Relaxed structures from a DFT study of I on Sb's site in InSb (F-43m)

They can include metastable forms and reference structures, such as a clean host or a free molecule. Learned potentials proposed many of the starting structures, and made any amorphous part.

A periodic cell (IIn27Sb26, charge +2), relaxed in r2SCAN+rVV10 with forces of up to 0.10 eV/Å left:
54
Lattice="9.7811 0 -9.7811 0 9.7811 -9.7811 9.7811 9.7811 0" pbc="T T T"
I 11.419 11.347 -17.922
Sb 14.717 14.704 -17.85
Sb 17.927 17.916 -17.877
Sb 17.938 14.703 -14.661
Sb 14.685 17.966 -14.654
Sb 11.38 8.127 -14.647
Sb 8.138 11.385 -14.646
Sb 14.712 11.471 -14.623
Sb 11.49 14.704 -14.629
In 6.525 6.544 -13.041
In 9.8 9.795 -13.011
In 13.047 13.033 -12.972
In 9.788 16.306 -13.03
Sb 11.359 4.925 -11.437
Sb 8.144 8.173 -11.416
Sb 14.681 8.15 -11.398
Sb 4.918 11.389 -11.425
Sb 11.414 11.408 -11.383
Sb 17.91 11.477 -11.435
Sb 8.16 14.682 -11.403
Sb 14.685 14.705 -11.409
Sb 11.468 17.919 -11.416
In 9.785 6.578 -9.777
In 6.551 9.799 -9.761
In 13.048 9.77 -9.78
In 9.772 13.04 -9.786
In 16.259 13.039 -9.769
In 6.533 16.306 -9.776
In 13.034 16.265 -9.752
Sb 8.128 4.921 -8.206
Sb 4.917 8.128 -8.182
Sb 14.655 11.411 -8.154
Sb 11.416 14.635 -8.151
Sb 11.418 8.168 -8.146
Sb 8.175 11.411 -8.142
In 3.274 3.257 -6.512
In 6.533 6.523 -6.496
In 13.053 6.582 -6.509
In 9.786 9.773 -6.516
In 16.283 9.806 -6.53
In 6.582 13.03 -6.506
In 9.815 16.263 -6.533
In 9.608 3.479 -6.323
In 3.451 9.624 -6.329
Sb 4.892 4.891 -4.892
Sb 8.169 8.15 -4.886
Sb 11.411 11.416 -4.911
In 3.25 0.032 -3.28
In 6.53 3.29 -3.254
In 3.289 6.524 -3.252
In 6.537 9.753 -3.25
In 9.797 13.04 -3.303
In 3.46 3.485 -0.174
In 9.596 9.621 -0.178

A periodic cell (IIn27Sb26), relaxed in r2SCAN+rVV10:
54
Lattice="9.7811 0 -9.7811 0 9.7811 -9.7811 9.7811 9.7811 0" pbc="T T T"
In 10.253 10.112 -19.107
Sb 17.984 18.056 -18.043
Sb 14.764 14.733 -17.92
I 12.149 12.172 -17.206
In 19.432 16.304 -16.403
Sb 11.318 8.108 -14.726
Sb 8.066 11.33 -14.711
Sb 17.922 14.643 -14.69
Sb 14.637 17.88 -14.707
Sb 11.414 14.724 -14.58
Sb 14.815 11.355 -14.528
In 13.017 6.543 -13.075
In 9.761 9.78 -13.056
In 16.268 16.254 -13.076
In 13.042 12.986 -13.047
In 9.794 16.332 -12.956
Sb 11.322 4.886 -11.5
Sb 8.105 8.136 -11.457
Sb 4.855 11.334 -11.497
Sb 14.672 8.105 -11.408
Sb 11.393 11.379 -11.42
Sb 8.125 14.644 -11.431
Sb 14.654 14.637 -11.427
Sb 11.309 18.04 -11.364
Sb 18.08 11.276 -11.259
In 16.29 12.93 -9.876
In 12.949 16.298 -9.911
In 9.752 6.531 -9.81
In 6.512 9.786 -9.8
In 13.041 9.75 -9.799
In 9.764 13.027 -9.799
In 6.605 16.341 -9.763
Sb 8.064 4.884 -8.242
Sb 4.845 8.106 -8.248
Sb 11.382 8.136 -8.175
Sb 8.145 11.383 -8.163
Sb 14.63 11.411 -8.167
Sb 11.371 14.693 -8.192
In 12.998 6.493 -6.556
In 16.239 9.69 -6.608
In 12.999 13.067 -6.559
In 6.491 6.541 -6.545
In 9.761 9.749 -6.513
In 6.516 12.991 -6.516
In 9.533 3.502 -6.298
In 3.486 9.598 -6.301
Sb 4.865 4.891 -4.918
Sb 8.152 8.103 -4.884
Sb 11.394 11.41 -4.926
In 6.496 3.247 -3.29
In 12.959 9.689 -3.32
In 9.683 12.931 -3.27
In 6.649 9.731 -3.128
In 3.496 3.518 -0.255

A periodic cell (IIn27Sb26, charge -2), relaxed in r2SCAN+rVV10:
54
Lattice="9.7811 0 -9.7811 0 9.7811 -9.7811 9.7811 9.7811 0" pbc="T T T"
In 10.379 10.199 -18.983
Sb 14.896 14.817 -17.96
Sb 18.116 18.057 -17.929
I 11.718 13.132 -17.634
In 12.442 9.931 -16.886
In 13.015 16.208 -16.322
In 16.284 19.454 -16.339
In 19.473 16.239 -16.23
Sb 14.365 11.128 -14.973
Sb 11.415 8.157 -14.757
Sb 17.885 14.467 -14.679
Sb 14.685 17.821 -14.672
Sb 8.108 11.267 -14.597
Sb 11.373 14.808 -14.45
In 13.027 12.875 -13.176
In 16.227 10.011 -13.111
In 13.022 19.453 -13.066
In 9.81 9.622 -12.992
In 6.538 13.024 -13.034
In 16.296 16.138 -13.047
Sb 11.39 4.848 -11.578
Sb 14.707 8.154 -11.492
Sb 4.978 11.269 -11.459
Sb 14.659 14.47 -11.461
Sb 8.164 7.971 -11.393
Sb 11.386 11.356 -11.411
Sb 8.159 14.687 -11.402
Sb 18.121 11.069 -11.225
Sb 11.433 18.051 -11.236
In 16.362 12.822 -9.875
In 13.12 16.24 -9.859
In 16.477 6.72 -9.787
In 13.044 9.693 -9.817
In 9.79 13.033 -9.771
In 9.828 6.341 -9.746
In 6.571 9.626 -9.745
Sb 7.989 4.856 -8.187
Sb 11.394 8.074 -8.166
Sb 14.644 11.341 -8.155
Sb 8.15 11.361 -8.167
Sb 11.404 14.699 -8.157
Sb 4.803 8.169 -8.136
In 13.013 13.018 -6.553
In 6.446 6.57 -6.543
In 9.745 9.695 -6.514
In 6.381 12.876 -6.525
In 9.397 3.598 -6.117
Sb 4.887 4.85 -4.906
Sb 11.417 11.339 -4.918
Sb 8.072 8.157 -4.847
In 3.244 6.562 -3.347
In 9.697 12.818 -3.202
In 9.779 6.717 -3.082
In 3.684 3.603 -0.385

A periodic cell (IIn27Sb26, charge -1, atomic moments summing to 0.5 μB), relaxed in r2SCAN+rVV10:
54
Lattice="9.7811 0 -9.7811 0 9.7811 -9.7811 9.7811 9.7811 0" pbc="T T T"
In 10.385 9.884 -18.973
Sb 14.874 14.805 -17.929
Sb 18.045 17.988 -17.899
I 11.788 12.807 -17.563
In 13.023 16.246 -16.319
In 16.269 19.487 -16.333
In 19.447 16.189 -16.238
Sb 14.424 11.089 -14.921
Sb 11.331 8.133 -14.737
Sb 8.104 11.338 -14.651
Sb 17.869 14.459 -14.657
Sb 14.683 17.849 -14.67
Sb 11.414 14.798 -14.47
In 13.058 12.861 -13.176
In 13.038 6.604 -13.126
In 16.291 16.162 -13.052
In 13.02 19.48 -13.077
In 9.775 9.712 -13.015
In 16.297 9.946 -13.048
Sb 11.363 4.93 -11.559
Sb 14.708 8.161 -11.455
Sb 4.919 11.334 -11.463
Sb 14.686 14.461 -11.472
Sb 8.127 8.056 -11.434
Sb 11.396 11.374 -11.416
Sb 8.149 14.663 -11.411
Sb 11.455 17.977 -11.305
Sb 18.173 11.123 -11.171
In 13.115 16.194 -9.886
In 9.795 6.468 -9.773
In 6.553 9.717 -9.783
In 13.046 9.728 -9.806
In 16.383 12.857 -9.844
In 9.792 13.035 -9.775
Sb 8.005 4.935 -8.207
Sb 4.829 8.145 -8.222
Sb 11.405 8.112 -8.157
Sb 8.153 11.379 -8.162
Sb 14.65 11.375 -8.156
Sb 11.4 14.698 -8.163
In 2.682 9.722 -7.091
In 13.01 13.035 -6.55
In 6.44 6.604 -6.524
In 9.759 9.728 -6.512
In 6.384 12.861 -6.507
In 9.425 3.665 -6.167
Sb 4.87 4.884 -4.914
Sb 8.111 8.16 -4.851
Sb 11.413 11.371 -4.907
In 6.51 3.257 -3.276
In 9.721 12.856 -3.18
In 9.769 6.654 -3.113
In 3.626 3.664 -0.361
In 6.669 6.661 -0.014

A periodic cell (IIn27Sb26, charge +1, atomic moments summing to 0.5 μB), relaxed in r2SCAN+rVV10:
54
Lattice="9.7811 0 -9.7811 0 9.7811 -9.7811 9.7811 9.7811 0" pbc="T T T"
I 11.385 11.356 -17.954
Sb 14.701 14.698 -17.883
Sb 17.906 17.898 -17.885
Sb 8.15 11.405 -14.652
Sb 11.463 14.699 -14.65
Sb 17.94 14.691 -14.659
Sb 14.688 17.953 -14.658
Sb 11.382 8.138 -14.639
Sb 14.698 11.46 -14.644
In 6.533 6.541 -13.034
In 9.796 9.808 -13.016
In 13.046 13.049 -12.995
Sb 11.386 4.926 -11.427
Sb 14.672 8.147 -11.409
Sb 8.159 8.175 -11.415
Sb 4.918 11.401 -11.419
Sb 11.422 11.42 -11.386
Sb 17.904 11.461 -11.442
Sb 8.152 14.669 -11.412
Sb 14.687 14.697 -11.406
Sb 11.457 17.901 -11.44
In 6.499 3.266 -9.765
In 3.26 6.498 -9.758
In 9.795 6.572 -9.787
In 6.558 9.803 -9.775
In 13.056 9.781 -9.777
In 9.78 13.048 -9.778
Sb 8.145 4.932 -8.195
Sb 4.928 8.139 -8.187
Sb 11.423 8.171 -8.146
Sb 8.176 11.417 -8.139
Sb 14.669 11.416 -8.146
Sb 11.421 14.652 -8.144
In 6.513 0.022 -6.514
In 3.277 3.263 -6.508
In 0.027 6.494 -6.521
In 6.523 6.516 -6.515
In 13.055 6.564 -6.513
In 9.792 9.779 -6.512
In 6.565 13.044 -6.514
In 9.644 3.419 -6.388
In 3.411 9.63 -6.374
Sb 4.903 4.893 -4.888
Sb 8.158 8.148 -4.897
Sb 11.42 11.416 -4.897
In 3.271 0.023 -3.271
In 0.022 3.265 -3.284
In 6.524 3.263 -3.262
In 3.278 6.517 -3.268
In 9.774 6.512 -3.264
In 6.523 9.756 -3.264
In 9.605 9.599 -0.176
In 3.404 3.412 -0.135
In 6.523 6.512 -0.01

A periodic cell (IIn64Sb63, charge +2), relaxed in r2SCAN+rVV10:
128
Lattice="-13.0415 0 13.0415 0 13.0415 13.0415 -13.0415 13.0415 0" pbc="T T T"
In -6.526 6.525 0.005
In -6.532 3.274 3.268
In -9.768 6.508 3.272
In -3.272 6.54 3.27
In -6.505 9.771 3.276
In -0.203 3.481 3.468
In -9.586 12.857 3.455
Sb -4.891 4.897 4.888
Sb -8.147 8.149 4.894
Sb -11.452 11.386 4.918
Sb -14.697 14.636 4.918
In -6.524 0.015 6.518
In -9.772 3.275 6.508
In -3.273 3.281 6.535
In -13.036 6.525 6.515
In -6.513 6.528 6.526
In -0.006 6.539 6.538
In -16.3 9.792 6.518
In -9.765 9.77 6.536
In -3.258 9.777 6.527
In -6.503 13.03 6.539
In -13.029 13.056 6.561
In -9.784 16.296 6.575
Sb -8.15 4.897 8.148
Sb -11.417 8.157 8.152
Sb -4.885 8.152 8.154
Sb -14.675 11.418 8.153
Sb -8.146 11.41 8.157
Sb -17.929 14.672 8.152
Sb -11.409 14.673 8.184
Sb -14.668 17.937 8.155
In -6.505 3.28 9.768
In -16.305 6.532 9.778
In -9.769 6.54 9.768
In -3.259 6.528 9.783
In -19.564 9.793 9.783
In -13.038 9.796 9.781
In -6.513 9.776 9.783
In -0.008 9.773 9.77
In -9.77 13.033 9.795
In -3.273 13.033 9.768
In -16.297 13.054 9.787
In -13.049 16.312 9.795
In -6.523 16.303 9.788
In -9.782 19.565 9.791
Sb -11.462 4.926 11.383
Sb -14.681 8.17 11.401
Sb -8.149 8.153 11.415
Sb -17.93 11.419 11.407
Sb -11.412 11.415 11.415
Sb -4.891 11.414 11.412
Sb -21.164 14.636 11.385
Sb -14.667 14.674 11.418
Sb -8.151 14.677 11.413
Sb -17.928 17.937 11.415
Sb -11.406 17.932 11.413
Sb -14.668 21.194 11.414
In -9.572 3.483 12.837
In -0.197 12.855 12.846
In -6.504 6.538 13.038
In -13.039 6.581 13.044
In -16.303 9.796 13.045
In -9.772 9.796 13.034
In -3.272 9.772 13.033
In -13.037 13.047 13.046
In -6.534 13.035 13.032
In -16.29 16.313 13.036
In -9.783 16.301 13.045
In -3.31 16.3 13.047
In -13.05 19.548 13.033
In -19.522 13.057 13.055
In -9.791 22.782 13.056
Sb -14.699 4.925 14.62
Sb -21.164 11.387 14.631
Sb -17.931 8.157 14.665
Sb -11.411 8.184 14.672
Sb -14.669 11.416 14.671
Sb -8.152 11.417 14.674
I -24.452 14.66 14.674
Sb -17.901 14.674 14.675
Sb -11.411 14.675 14.672
Sb -4.922 14.677 14.669
Sb -14.67 17.932 14.676
Sb -8.151 17.933 14.668
Sb -21.161 17.965 14.729
Sb -17.929 21.198 14.684
Sb -11.409 21.158 14.673
Sb -14.696 24.431 14.718
In -9.784 6.581 16.301
In -13.049 9.796 16.311
In -6.519 9.797 16.3
In -16.289 13.034 16.313
In -9.784 13.049 16.299
In -3.301 13.061 16.29
In -19.51 16.297 16.304
In -13.038 16.301 16.3
In -16.293 19.565 16.302
In -13.027 22.782 16.291
Sb -14.668 8.154 17.933
Sb -17.926 11.411 17.937
Sb -11.409 11.417 17.93
Sb -14.671 14.678 17.931
Sb -8.154 14.675 17.928
Sb -17.923 17.945 17.941
Sb -11.414 17.933 17.93
Sb -21.182 21.212 17.943
Sb -14.672 21.197 17.936
Sb -17.932 24.462 17.936
Sb -21.161 14.72 17.966
Sb -24.396 17.966 17.964
In -13.052 13.036 19.548
In -9.783 9.797 19.565
In -16.296 16.304 19.561
In -19.559 19.572 19.567
Sb -14.669 11.414 21.191
Sb -17.93 14.684 21.194
Sb -11.413 14.678 21.159
Sb -21.184 17.945 21.201
Sb -14.676 17.947 21.186
Sb -24.441 21.198 21.195
Sb -17.932 21.207 21.192
Sb -21.188 24.463 21.192
In -9.794 13.062 22.782
In -13.036 16.301 22.773
Sb -14.7 14.726 24.424
Sb -17.938 17.947 24.447
Sb -24.405 24.431 24.428
Sb -21.187 21.196 24.451

A periodic cell (IIn27Sb26, charge +1, net moment 1 μB), relaxed in HSE06:
54
Lattice="9.7811 0 -9.7811 0 9.7811 -9.7811 9.7811 9.7811 0" pbc="T T T"
I 11.385 11.356 -17.954
Sb 14.701 14.698 -17.883
Sb 17.906 17.898 -17.885
Sb 8.15 11.405 -14.652
Sb 11.463 14.699 -14.65
Sb 17.94 14.691 -14.659
Sb 14.688 17.953 -14.658
Sb 11.382 8.138 -14.639
Sb 14.698 11.46 -14.644
In 6.533 6.541 -13.034
In 9.796 9.808 -13.016
In 13.046 13.049 -12.995
Sb 11.386 4.926 -11.427
Sb 14.672 8.147 -11.409
Sb 8.159 8.175 -11.415
Sb 4.918 11.401 -11.419
Sb 11.422 11.42 -11.386
Sb 17.904 11.461 -11.442
Sb 8.152 14.669 -11.412
Sb 14.687 14.697 -11.406
Sb 11.457 17.901 -11.44
In 6.499 3.266 -9.765
In 3.26 6.498 -9.758
In 9.795 6.572 -9.787
In 6.558 9.803 -9.775
In 13.056 9.781 -9.777
In 9.78 13.048 -9.778
Sb 8.145 4.932 -8.195
Sb 4.928 8.139 -8.187
Sb 11.423 8.171 -8.146
Sb 8.176 11.417 -8.139
Sb 14.669 11.416 -8.146
Sb 11.421 14.652 -8.144
In 6.513 0.022 -6.514
In 3.277 3.263 -6.508
In 0.027 6.494 -6.521
In 6.523 6.516 -6.515
In 13.055 6.564 -6.513
In 9.792 9.779 -6.512
In 6.565 13.044 -6.514
In 9.644 3.419 -6.388
In 3.411 9.63 -6.374
Sb 4.903 4.893 -4.888
Sb 8.158 8.148 -4.897
Sb 11.42 11.416 -4.897
In 3.271 0.023 -3.271
In 0.022 3.265 -3.284
In 6.524 3.263 -3.262
In 3.278 6.517 -3.268
In 9.774 6.512 -3.264
In 6.523 9.756 -3.264
In 9.605 9.599 -0.176
In 3.404 3.412 -0.135
In 6.523 6.512 -0.01

A periodic cell (IIn27Sb26, charge -1, net moment 1 μB), relaxed in HSE06:
54
Lattice="9.7811 0 -9.7811 0 9.7811 -9.7811 9.7811 9.7811 0" pbc="T T T"
In 10.377 9.875 -18.979
Sb 14.848 14.783 -17.921
Sb 18.034 17.979 -17.896
I 11.792 12.822 -17.559
In 13.022 16.252 -16.319
In 16.272 19.492 -16.33
In 19.453 16.188 -16.238
Sb 14.423 11.109 -14.922
Sb 11.335 8.129 -14.734
Sb 17.875 14.466 -14.657
Sb 14.684 17.855 -14.667
Sb 8.108 11.344 -14.649
Sb 11.421 14.777 -14.495
In 13.06 12.862 -13.169
In 13.039 6.601 -13.122
In 16.29 9.947 -13.055
In 16.293 16.164 -13.052
In 13.022 19.487 -13.074
In 9.776 9.71 -13.019
In 9.777 16.424 -12.912
Sb 11.365 4.936 -11.558
Sb 14.71 8.165 -11.455
Sb 4.92 11.343 -11.458
Sb 14.688 14.468 -11.469
Sb 8.128 8.058 -11.433
Sb 11.395 11.372 -11.418
Sb 8.15 14.669 -11.411
Sb 11.458 17.97 -11.314
Sb 18.162 11.126 -11.182
In 13.114 16.19 -9.882
In 9.795 6.471 -9.773
In 6.548 9.713 -9.782
In 13.047 9.73 -9.806
In 16.386 12.863 -9.844
In 9.788 13.03 -9.777
Sb 8.007 4.94 -8.204
Sb 4.831 8.139 -8.219
Sb 11.405 8.117 -8.158
Sb 8.15 11.375 -8.164
Sb 14.656 11.375 -8.159
Sb 11.402 14.685 -8.161
In 2.688 9.714 -7.086
In 6.444 6.602 -6.524
In 9.759 9.73 -6.513
In 6.391 12.863 -6.504
In 13.017 13.03 -6.545
In 9.429 3.664 -6.175
Sb 4.873 4.887 -4.911
Sb 8.11 8.164 -4.85
Sb 11.409 11.373 -4.904
In 6.511 3.257 -3.275
In 9.721 12.863 -3.178
In 3.617 3.665 -0.356
In 6.65 6.649 -0.006

A periodic cell (IIn27Sb26, charge +2), relaxed in DD-RSH-CAM:
54
Lattice="9.7811 0 -9.7811 0 9.7811 -9.7811 9.7811 9.7811 0" pbc="T T T"
I 11.419 11.347 -17.922
Sb 14.717 14.704 -17.85
Sb 17.927 17.916 -17.877
Sb 17.938 14.703 -14.661
Sb 14.685 17.966 -14.654
Sb 11.38 8.127 -14.647
Sb 8.138 11.385 -14.646
Sb 14.712 11.471 -14.623
Sb 11.49 14.704 -14.629
In 6.525 6.544 -13.041
In 9.8 9.795 -13.011
In 13.047 13.033 -12.972
In 9.788 16.306 -13.03
Sb 11.359 4.925 -11.437
Sb 8.144 8.173 -11.416
Sb 14.681 8.15 -11.398
Sb 4.918 11.389 -11.425
Sb 11.414 11.408 -11.383
Sb 17.91 11.477 -11.435
Sb 8.16 14.682 -11.403
Sb 14.685 14.705 -11.409
Sb 11.468 17.919 -11.416
In 9.785 6.578 -9.777
In 6.551 9.799 -9.761
In 13.048 9.77 -9.78
In 9.772 13.04 -9.786
In 16.259 13.039 -9.769
In 6.533 16.306 -9.776
In 13.034 16.265 -9.752
Sb 8.128 4.921 -8.206
Sb 4.917 8.128 -8.182
Sb 14.655 11.411 -8.154
Sb 11.416 14.635 -8.151
Sb 11.418 8.168 -8.146
Sb 8.175 11.411 -8.142
In 3.274 3.257 -6.512
In 6.533 6.523 -6.496
In 13.053 6.582 -6.509
In 9.786 9.773 -6.516
In 16.283 9.806 -6.53
In 6.582 13.03 -6.506
In 9.815 16.263 -6.533
In 9.608 3.479 -6.323
In 3.451 9.624 -6.329
Sb 4.892 4.891 -4.892
Sb 8.169 8.15 -4.886
Sb 11.411 11.416 -4.911
In 3.25 0.032 -3.28
In 6.53 3.29 -3.254
In 3.289 6.524 -3.252
In 6.537 9.753 -3.25
In 9.797 13.04 -3.303
In 3.46 3.485 -0.174
In 9.596 9.621 -0.178

A periodic cell (IIn27Sb26, charge +1, net moment 1 μB), relaxed in DD-RSH-CAM:
54
Lattice="9.7811 0 -9.7811 0 9.7811 -9.7811 9.7811 9.7811 0" pbc="T T T"
I 11.385 11.356 -17.954
Sb 14.701 14.698 -17.883
Sb 17.906 17.898 -17.885
Sb 8.15 11.405 -14.652
Sb 11.463 14.699 -14.65
Sb 17.94 14.691 -14.659
Sb 14.688 17.953 -14.658
Sb 11.382 8.138 -14.639
Sb 14.698 11.46 -14.644
In 6.533 6.541 -13.034
In 9.796 9.808 -13.016
In 13.046 13.049 -12.995
Sb 11.386 4.926 -11.427
Sb 14.672 8.147 -11.409
Sb 8.159 8.175 -11.415
Sb 4.918 11.401 -11.419
Sb 11.422 11.42 -11.386
Sb 17.904 11.461 -11.442
Sb 8.152 14.669 -11.412
Sb 14.687 14.697 -11.406
Sb 11.457 17.901 -11.44
In 6.499 3.266 -9.765
In 3.26 6.498 -9.758
In 9.795 6.572 -9.787
In 6.558 9.803 -9.775
In 13.056 9.781 -9.777
In 9.78 13.048 -9.778
Sb 8.145 4.932 -8.195
Sb 4.928 8.139 -8.187
Sb 11.423 8.171 -8.146
Sb 8.176 11.417 -8.139
Sb 14.669 11.416 -8.146
Sb 11.421 14.652 -8.144
In 6.513 0.022 -6.514
In 3.277 3.263 -6.508
In 0.027 6.494 -6.521
In 6.523 6.516 -6.515
In 13.055 6.564 -6.513
In 9.792 9.779 -6.512
In 6.565 13.044 -6.514
In 9.644 3.419 -6.388
In 3.411 9.63 -6.374
Sb 4.903 4.893 -4.888
Sb 8.158 8.148 -4.897
Sb 11.42 11.416 -4.897
In 3.271 0.023 -3.271
In 0.022 3.265 -3.284
In 6.524 3.263 -3.262
In 3.278 6.517 -3.268
In 9.774 6.512 -3.264
In 6.523 9.756 -3.264
In 9.605 9.599 -0.176
In 3.404 3.412 -0.135
In 6.523 6.512 -0.01

A periodic cell (IIn27Sb26), relaxed in DD-RSH-CAM:
54
Lattice="9.7811 0 -9.7811 0 9.7811 -9.7811 9.7811 9.7811 0" pbc="T T T"
In 10.272 10.13 -19.088
Sb 17.989 18.061 -18.058
Sb 14.745 14.713 -17.91
I 12.177 12.206 -17.178
In 19.431 16.308 -16.41
Sb 11.317 8.109 -14.729
Sb 8.065 11.33 -14.713
Sb 17.932 14.647 -14.686
Sb 14.642 17.889 -14.703
Sb 11.425 14.705 -14.599
Sb 14.799 11.361 -14.544
In 13.013 6.539 -13.077
In 9.762 9.782 -13.056
In 16.271 16.257 -13.073
In 13.044 12.985 -13.04
In 9.802 16.325 -12.968
Sb 11.322 4.884 -11.499
Sb 8.11 8.136 -11.453
Sb 4.852 11.333 -11.497
Sb 14.673 8.105 -11.413
Sb 11.391 11.38 -11.415
Sb 8.122 14.648 -11.435
Sb 14.659 14.64 -11.418
Sb 11.295 18.046 -11.359
Sb 18.086 11.263 -11.253
In 16.295 12.926 -9.878
In 12.941 16.3 -9.911
In 9.755 6.527 -9.808
In 13.043 9.749 -9.8
In 6.51 9.786 -9.8
In 9.761 13.031 -9.8
In 6.594 16.333 -9.756
Sb 8.065 4.882 -8.242
Sb 4.841 8.106 -8.248
Sb 11.382 8.139 -8.176
Sb 8.148 11.383 -8.165
Sb 14.634 11.41 -8.169
Sb 11.372 14.691 -8.191
In 13 6.499 -6.555
In 16.244 9.689 -6.614
In 12.998 13.06 -6.56
In 6.489 6.537 -6.549
In 9.76 9.749 -6.513
In 6.523 12.99 -6.514
In 9.539 3.492 -6.308
In 3.471 9.608 -6.315
Sb 4.862 4.889 -4.92
Sb 8.148 8.103 -4.884
Sb 11.392 11.409 -4.922
In 6.492 3.243 -3.292
In 12.952 9.688 -3.316
In 9.682 12.927 -3.263
In 6.643 9.741 -3.135
In 3.485 3.506 -0.248

A periodic cell (IIn27Sb26, charge -2), relaxed in DD-RSH-CAM:
54
Lattice="9.7811 0 -9.7811 0 9.7811 -9.7811 9.7811 9.7811 0" pbc="T T T"
In 10.375 10.215 -18.988
Sb 14.885 14.802 -17.956
Sb 18.124 18.063 -17.944
I 11.715 13.136 -17.635
In 12.445 9.937 -16.885
In 13.014 16.207 -16.323
In 16.288 19.45 -16.346
In 19.472 16.243 -16.233
Sb 14.363 11.118 -14.976
Sb 11.423 8.16 -14.763
Sb 17.889 14.466 -14.681
Sb 14.683 17.823 -14.671
Sb 8.108 11.265 -14.599
Sb 11.378 14.794 -14.46
In 13.037 12.868 -13.179
In 16.226 10.027 -13.113
In 13.014 19.449 -13.06
In 9.815 9.622 -12.997
In 6.538 13.021 -13.035
In 16.296 16.136 -13.047
Sb 11.388 4.849 -11.579
Sb 14.717 8.162 -11.496
Sb 4.977 11.267 -11.459
Sb 14.658 14.469 -11.457
Sb 8.163 7.977 -11.395
Sb 11.391 11.357 -11.412
Sb 8.159 14.688 -11.402
Sb 18.121 11.05 -11.225
Sb 11.417 18.055 -11.228
In 16.372 12.819 -9.885
In 13.119 16.245 -9.862
In 16.47 6.717 -9.783
In 13.048 9.693 -9.818
In 9.791 13.032 -9.769
In 9.827 6.344 -9.746
In 6.567 9.626 -9.74
Sb 7.989 4.857 -8.187
Sb 11.394 8.078 -8.165
Sb 14.653 11.345 -8.162
Sb 8.15 11.361 -8.163
Sb 11.407 14.7 -8.155
Sb 4.798 8.172 -8.128
In 6.449 6.573 -6.541
In 9.745 9.695 -6.509
In 6.379 12.868 -6.517
In 13.016 13.014 -6.549
In 9.402 3.592 -6.124
Sb 4.888 4.854 -4.903
Sb 11.411 11.343 -4.909
Sb 8.068 8.165 -4.839
In 3.244 6.566 -3.342
In 9.686 12.816 -3.192
In 9.781 6.713 -3.09
In 3.674 3.595 -0.38

A periodic cell (IIn27Sb26, charge -1, net moment 1 μB), relaxed in DD-RSH-CAM:
54
Lattice="9.7811 0 -9.7811 0 9.7811 -9.7811 9.7811 9.7811 0" pbc="T T T"
In 10.383 9.899 -18.974
Sb 14.856 14.782 -17.92
Sb 18.045 17.991 -17.904
I 11.797 12.836 -17.555
In 13.02 16.245 -16.321
In 16.271 19.49 -16.334
In 19.449 16.191 -16.236
Sb 14.413 11.086 -14.932
Sb 11.341 8.135 -14.739
Sb 8.11 11.337 -14.652
Sb 17.873 14.457 -14.658
Sb 14.683 17.851 -14.669
Sb 11.423 14.776 -14.488
In 13.066 12.853 -13.179
In 13.039 6.604 -13.122
In 16.29 9.962 -13.055
In 16.293 16.16 -13.052
In 13.018 19.485 -13.075
In 9.78 9.709 -13.017
Sb 11.361 4.932 -11.563
Sb 14.716 8.169 -11.461
Sb 4.918 11.336 -11.456
Sb 14.687 14.459 -11.47
Sb 8.128 8.056 -11.432
Sb 11.398 11.375 -11.418
Sb 8.148 14.666 -11.413
Sb 11.451 17.981 -11.304
Sb 18.171 11.105 -11.172
In 16.392 12.854 -9.851
In 13.117 16.193 -9.885
In 9.797 6.468 -9.771
In 6.55 9.713 -9.778
In 13.049 9.729 -9.808
In 9.79 13.032 -9.776
Sb 8.002 4.936 -8.208
Sb 4.826 8.146 -8.213
Sb 11.405 8.118 -8.157
Sb 8.15 11.379 -8.16
Sb 14.656 11.378 -8.161
Sb 11.401 14.694 -8.161
In 2.683 9.728 -7.09
In 6.444 6.605 -6.523
In 9.757 9.729 -6.511
In 6.382 12.854 -6.499
In 13.016 13.032 -6.546
In 9.429 3.662 -6.175
Sb 4.874 4.886 -4.91
Sb 11.407 11.376 -4.904
Sb 8.104 8.168 -4.844
In 6.511 3.251 -3.276
In 9.714 12.853 -3.172
In 9.775 6.648 -3.127
In 3.616 3.663 -0.357
In 6.655 6.654 -0.008

A periodic cell (IIn27Sb26, charge +2), relaxed in HSE06:
54
Lattice="9.7811 0 -9.7811 0 9.7811 -9.7811 9.7811 9.7811 0" pbc="T T T"
I 11.418 11.36 -17.925
Sb 14.715 14.706 -17.858
Sb 17.92 17.911 -17.88
Sb 17.936 14.7 -14.662
Sb 14.687 17.959 -14.656
Sb 11.379 8.127 -14.643
Sb 8.137 11.384 -14.643
Sb 14.711 11.464 -14.627
Sb 11.483 14.705 -14.628
In 6.528 6.545 -13.036
In 9.801 9.799 -13.007
In 13.047 13.037 -12.98
In 9.78 16.306 -13.03
Sb 11.362 4.924 -11.437
Sb 8.149 8.172 -11.412
Sb 14.677 8.151 -11.396
Sb 4.919 11.386 -11.426
Sb 11.418 11.412 -11.386
Sb 17.911 11.471 -11.435
Sb 8.163 14.674 -11.4
Sb 14.683 14.7 -11.408
Sb 11.461 17.914 -11.423
In 9.787 6.575 -9.775
In 6.554 9.8 -9.762
In 13.047 9.777 -9.776
In 9.779 13.039 -9.78
In 16.261 13.041 -9.77
In 6.533 16.305 -9.784
In 13.033 16.272 -9.755
Sb 8.127 4.922 -8.202
Sb 4.92 8.129 -8.182
Sb 14.659 11.412 -8.152
Sb 11.419 8.164 -8.145
Sb 8.172 11.412 -8.141
Sb 11.417 14.644 -8.149
In 6.5 0.025 -6.527
In 3.273 3.26 -6.512
In 6.531 6.524 -6.495
In 13.052 6.578 -6.509
In 9.789 9.777 -6.518
In 6.578 13.035 -6.51
In 9.811 16.268 -6.531
In 9.585 3.499 -6.302
In 3.464 9.602 -6.315
Sb 4.894 4.889 -4.89
Sb 8.168 8.152 -4.888
Sb 11.412 11.413 -4.907
In 3.254 0.027 -3.281
In 6.53 3.287 -3.252
In 3.289 6.524 -3.253
In 9.796 13.042 -3.303
In 6.534 9.752 -3.25
In 3.482 3.504 -0.198
In 9.593 9.602 -0.188
